{"formula": "Be₄CaLaSi₄", "sg": "P4/mmm", "xc": "r²SCAN", "atomic volume [Å^3/atom]": 15.6}
{"formula": "BK₃P₂", "sg": "C2/c", "xc": "r2SCAN+rVV10", "atomic volume [Å^3/atom]": 28.3, "experiment": "volume 29.20 Å³/atom (diffraction)"}